First-principles data

r2SCANh predicts that KTaO3 (Pm-3m) has a lattice constant a of 3.981 Å. Experimentally, KTaO3 (Pm-3m) has a = 3.988 Å (298 K, diffraction).
r2SCAN with independent particles and HSE06's gap, at long wavelengths gives delafossite CuAlO2 (R-3m) (on the r2SCAN structure) a refractive index n of 2.14 and a birefringence of 0.281.
RPBE gives Ta5Ge3 (I4/mcm) an average volume per atom of 17.1 Å³/atom.
HSE06+D3 gives delafossite AgGaO2 (R-3m) a compression modulus of 167 GPa. Experimentally, it has a bulk modulus of 169 GPa (3-layer polytype, powder, synchrotron XRD to 9.7 GPa).
PBE0 gives rock-salt HfN a lattice constant a of 4.520 Å. In the lab, it shows a = 4.54 Å (rock-salt).
r2SCAN+rVV10 predicts that SrB4O7 (Pmn2_1) has an average volume per atom of 8.3 Å³/atom. Experiment gives it a volume of 8.37 Å³/atom (diffraction).
B3LYP gives bcc Ta an elastic constant C33 of 274 GPa, an elastic constant C44 of 76.6 GPa and an elastic constant C66 of 76.6 GPa. In the lab, it shows a C44 of 82.5 GPa (single crystal).
r2SCAN+D3 predicts that cubic CdF2 has an optical dielectric constant of 2.65. When it is measured, the electronic permittivity is 2.4 (fluorite, 80 K).
vdW-DF-cx predicts that NdAlGe (I4_1md) has an average volume per atom of 21.8 Å³/atom.
LAK predicts that orthorhombic GeS (geometry: r2SCAN-rVV10) has a calculated bandgap energy of 1.51 eV. When it is measured, the band gap is 1.69 eV (orthorhombic layered, 80 K, optical absorption).
revPBE gives Ca12Al14O33 (I-4) an average volume per atom of 15.3 Å³/atom.
HSE06+D3 gives YGa (Cmcm) a formation energy from the elements of -0.80 eV atom⁻¹. When YGa (Cmcm) is measured, the formation enthalpy is -140 kJ/mol (powder, high-temperature direct synthesis calorimetry).
PBE+D3 predicts that Cd3As2 (I4_1/acd) has a lattice constant a of 12.659 Å and a lattice parameter c of 25.526 Å. Experiment gives Cd3As2 (I41/acd) a = 12.653, c = 25.458 Å (centered tetragonal, single crystal, X-ray diffraction).
PBE0 gives wurtzite-stannite Cu2MgSiS4 a lattice constant a of 7.571 Å, a b of 6.464 Å and a lattice parameter c of 6.195 Å. Experimentally, Cu2MgSiS4 (Pmn21) has a = 7.563, b = 6.448, c = 6.179 Å (single crystal, single-crystal X-ray diffraction, on the paper's own axes).
r2SCAN0 gives post-perovskite CaIrO3 a calculated bandgap energy of 2.48 eV. Measurements on it find a band gap of 0.34 eV (post-perovskite, resistivity).
r2SCAN+rVV10 with independent particles and HSE06's gap, where absorption reaches 1 per μm gives Cd4P2I3 (Pbca) (geometry: r2SCAN-rVV10) a calculated optical gap E_opt of 2.62 eV.
TASK predicts that OsTe2 (Pa-3) (structure from r2SCAN relaxation) has a calculated direct band gap of 0.29 eV.
B3LYP predicts that monoclinic La2Ti2O7 has a formation energy from the elements of -3.66 eV atom⁻¹.
PBE gives AlB2-type MgB2 a lattice constant a of 3.075 Å and a lattice parameter c of 3.523 Å. When it is measured, a = 3.08, c = 3.52 Å.
optB88-vdW predicts that CsB3O5 (P2_12_12_1) has a formation energy from the elements of -2.61 eV atom⁻¹.
r²SCAN predicts that Bi3O4Cl (C2/c) has an average volume per atom of 19.1 Å³/atom. In the lab, it shows a volume of 18.66 Å³/atom (293 K, diffraction).
rVV10 predicts that Ca4Al6WO16 (I-43m) has a modulus of elasticity in shear (isotropic) of 33.1 GPa, an orientation-averaged Young's modulus of 87.8 GPa, an isotropic Poisson ratio ν of 0.324, an elastic constant C11 of 106 GPa, an elastic constant C12 of 71.7 GPa and an elastic constant C13 of 71.7 GPa.
optB86b-vdW gives alpha-ThC2 (C2/c) an average volume per atom of 15.4 Å³/atom. Experiment gives ThC2 (C2/c) a volume of 14.69 Å³/atom (diffraction).
r2SCAN-L predicts that AlB2-type ZrB2 (P6/mmm) has a formation energy from the elements of -1.01 eV atom⁻¹. Experiment gives it a formation enthalpy of -324 kJ/mol (298 K).